LaPdGeP [P4/nmm], (100) surface, 12.5 Å film by r²SCAN → calculated VBM–CBM gap 0.0 eV
TaV2N [C2/m], (001) surface, 11.3 Å film by AM05 → calculated VBM–CBM gap 0.0 eV
NbVAu$_{10}$ [#12] by PBEsol+SOC (remark: not the ground state) → calculated VBM–CBM gap 0.0 eV
Au$_{5}$Cu$_{4}$ [#139] by r²SCAN → calculated VBM–CBM gap 0.0 eV
cotunnite PbCl$_{2}$ (001) surface [#62], 5.0 Å slab by evGW0@PBEsol → calculated VBM–CBM gap 5.0 eV; vs measured: PbCl2 (Pnma): band gap 4.86 eV (probably a direct gap, at an unstated temperature, from optical spectra, on microcrystals embedded in NaCl)
LaAuZn$_{2}$ [#63] by HSE → calculated VBM–CBM gap 0.0 eV
CuAl2-type FeGe$_{2}$ (100) surface, 8.7 Å slab by r²SCAN → calculated VBM–CBM gap 0.0 eV; vs measured: bulk FeGe2 (I4/mcm): band gap 0 eV (metallic, no gap)
LiTa$_{3}$O$_{8}$ [#14] by HSE → calculated VBM–CBM gap 5.3 eV